First-principles data

- Mo3Ta3W in R3m: PBEsol a-axis length 4.501 Å, c-axis lattice parameter 19.45 Å, crystal density 14.81 g cm⁻³, mean nearest-neighbour distance 2.725 Å, shortest Mo–neighbor distance in the first coordination shell 2.683 Å, distance from Mo to its farthest first-shell neighbor 2.771 Å
- InLi2Ni in F-43m: PBEsol a-axis length 6.120 Å, crystal density 5.430 g cm⁻³, mean nearest-neighbour distance 2.650 Å, shortest Ni–neighbor distance in the first coordination shell 2.650 Å, distance from Ni to its farthest first-shell neighbor 2.650 Å
- GeSi2N4 in Pm, +0.5% biaxial strain in the (100) plane: PBEsol a-axis length 7.752 Å, lattice parameter b 2.992 Å, c-axis lattice parameter 7.833 Å, crystal density 3.895 g cm⁻³, mean nearest-neighbour distance 1.757 Å, shortest Si–neighbor distance in the first coordination shell 1.727 Å
- Na2Te in P63/mmc, at 0.5 GPa: PBE a-axis length 5.214 Å, c-axis lattice parameter 7.067 Å, crystal density 3.466 g cm⁻³, mean nearest-neighbour distance 3.170 Å, ⟨d⟩ from the Te site to its 3 NNs 3.010 Å; vs lab value: Na2Te (Fm-3m) at ambient pressure: density 2.9 g/cm³
- Ba2O6TiZr in Amm2, +2% biaxial strain in the (100) plane: PBE a-axis length 8.040 Å, lattice parameter b 6.035 Å, c-axis lattice parameter 6.084 Å, crystal density 5.734 g cm⁻³, mean nearest-neighbour distance 2.129 Å, distance from Ba to its farthest first-shell neighbor 3.269 Å
- Na2CO3 in C2/m, +3% uniaxial strain along [001]: PBEsol a-axis length 8.797 Å, lattice parameter b 5.262 Å, c-axis lattice parameter 6.194 Å, crystal density 2.516 g cm⁻³, mean nearest-neighbour distance 1.679 Å, shortest C–neighbor distance in the first coordination shell 1.296 Å; vs lab value: Na2CO3 (C2/m): a = 8.92, b = 5.245, c = 6.05 Å (single crystal, 295 K, single-crystal X-ray diffraction, on the paper's own axes); unstrained Na2CO3 (C2/m): density 2.53 g/cm³ (specific gravity)
- Nb2CN in Imm2, +1.5% biaxial strain in the (010) plane: PBE a-axis length 3.051 Å, lattice parameter b 5.710 Å, c-axis lattice parameter 5.289 Å, crystal density 7.635 g cm⁻³, mean nearest-neighbour distance 2.245 Å, shortest C–neighbor distance in the first coordination shell 2.255 Å
- MnMo2NiO8 in C2/m: PBE+U a-axis length 9.827 Å, lattice parameter b 9.051 Å, c-axis lattice parameter 7.830 Å, β (conventional cell) 114.0 deg
- C7Hf2Ta5 in I4/mmm, +3% uniaxial strain along [110]: PBE a-axis length 3.241 Å, c-axis lattice parameter 31.46 Å, crystal density 13.53 g cm⁻³, mean nearest-neighbour distance 2.234 Å, shortest Hf–neighbor distance in the first coordination shell 2.253 Å, distance from Hf to its farthest first-shell neighbor 2.331 Å
- Au2CoCu in C2/m, +1% biaxial strain in the (100) plane: PBEsol a-axis length 8.579 Å, lattice parameter b 2.769 Å, c-axis lattice parameter 4.947 Å, crystal density 14.83 g cm⁻³, mean nearest-neighbour distance 2.653 Å, shortest Cu–neighbor distance in the first coordination shell 2.652 Å
- alpha-LiFeO2-type InLiO2, -1% uniaxial strain along [001]: PBEsol a-axis length 4.343 Å, c-axis lattice parameter 9.192 Å, crystal density 5.890 g cm⁻³, mean nearest-neighbour distance 2.172 Å, shortest O–neighbor distance in the first coordination shell 2.170 Å, distance from O to its farthest first-shell neighbor 2.175 Å; vs lab value: unstrained InLiO2 (tetragonal α-LiFeO2 structure, I41/amd): a = 4.3, c = 9.32 Å
- CO4Si in Cmmm, at 4 GPa: PBE+D3(BJ) a-axis length 5.940 Å, lattice parameter b 6.148 Å, c-axis lattice parameter 2.422 Å, crystal density 3.908 g cm⁻³, mean nearest-neighbour distance 1.627 Å, shortest O–neighbor distance in the first coordination shell 1.583 Å
- Ge4HgNi in P4/mmm, at 6 GPa: PBE a-axis length 4.068 Å, c-axis lattice parameter 6.730 Å, crystal density 8.197 g cm⁻³, mean nearest-neighbour distance 2.526 Å, ⟨d⟩ from the Ge site to its 9 NNs 2.765 Å
- LaYAl2O6 in R32, +2% uniaxial strain along [0001]: r²SCAN a-axis length 5.299 Å, c-axis lattice parameter 13.16 Å, crystal density 5.883 g cm⁻³, mean nearest-neighbour distance 1.993 Å, shortest Al–neighbor distance in the first coordination shell 1.896 Å, distance from Al to its farthest first-shell neighbor 1.918 Å
- I2LuNbP2 in Pm, +1.5% biaxial strain in the (100) plane: PBE+D3(BJ) a-axis length 6.155 Å, lattice parameter b 3.867 Å, c-axis lattice parameter 6.799 Å, crystal density 5.989 g cm⁻³, mean nearest-neighbour distance 2.628 Å, shortest I–neighbor distance in the first coordination shell 2.992 Å
- Bi2MgZr in R-3m, +1% uniaxial strain along [0001]: PBEsol a-axis length 4.115 Å, c-axis lattice parameter 21.99 Å, crystal density 8.243 g cm⁻³, mean nearest-neighbour distance 2.995 Å, shortest Mg–neighbor distance in the first coordination shell 3.010 Å, distance from Mg to its farthest first-shell neighbor 3.010 Å
- SnGe2SiO8 in P2/m, +1% biaxial strain in the (001) plane: PBEsol a-axis length 4.468 Å, lattice parameter b 2.953 Å, c-axis lattice parameter 8.888 Å, crystal density 5.948 g cm⁻³, mean nearest-neighbour distance 1.872 Å, shortest Si–neighbor distance in the first coordination shell 1.781 Å
- SnZnS2 in P4mm: rev-vdW-DF2 a-axis length 4.822 Å, c-axis lattice parameter 3.861 Å, crystal density 4.591 g cm⁻³, mean nearest-neighbour distance 2.510 Å
- Cd2GeLi4S8Sn in Pm, at 1 GPa: r²SCAN a-axis length 6.420 Å, lattice parameter b 7.845 Å, c-axis lattice parameter 6.850 Å, crystal density 3.371 g cm⁻³, mean nearest-neighbour distance 2.351 Å, shortest Ge–neighbor distance in the first coordination shell 2.214 Å
- AlGa2InP4 in Pm: PBE a-axis length 6.880 Å, lattice parameter b 3.970 Å, c-axis lattice parameter 6.890 Å, crystal density 3.791 g cm⁻³, mean nearest-neighbour distance 2.404 Å, β (conventional cell) 109.4 deg
- B2DyV2 in Fddd: PBE a-axis length 6.683 Å, lattice parameter b 9.272 Å, c-axis lattice parameter 9.335 Å
- As6SbSn5 in Cm, -0.5% biaxial strain in the (100) plane: PBE a-axis length 7.323 Å, lattice parameter b 11.99 Å, c-axis lattice parameter 7.830 Å, crystal density 6.189 g cm⁻³, mean nearest-neighbour distance 2.708 Å, shortest Sb–neighbor distance in the first coordination shell 2.691 Å
- FeB-type SiTi in Pnma, +3% biaxial strain in the (001) plane: PBEsol a-axis length 6.648 Å, lattice parameter b 3.730 Å, c-axis lattice parameter 4.890 Å, crystal density 4.160 g cm⁻³, mean nearest-neighbour distance 2.488 Å, shortest Si–neighbor distance in the first coordination shell 2.429 Å; vs lab value: SiTi (Pnma): a = 6.55, b = 3.64, c = 4.99 Å (published cell of synthetic SiTi, on the paper's own axes); unstrained SiTi (orthorhombic, Pnma): density 4.34 g/cm³ (printed as specific gravity)
- C3Nb4V2 in C2/m: r²SCAN a-axis length 15.87 Å, lattice parameter b 3.058 Å, c-axis lattice parameter 4.864 Å, crystal density 7.171 g cm⁻³, mean nearest-neighbour distance 2.120 Å, β (conventional cell) 90.83 deg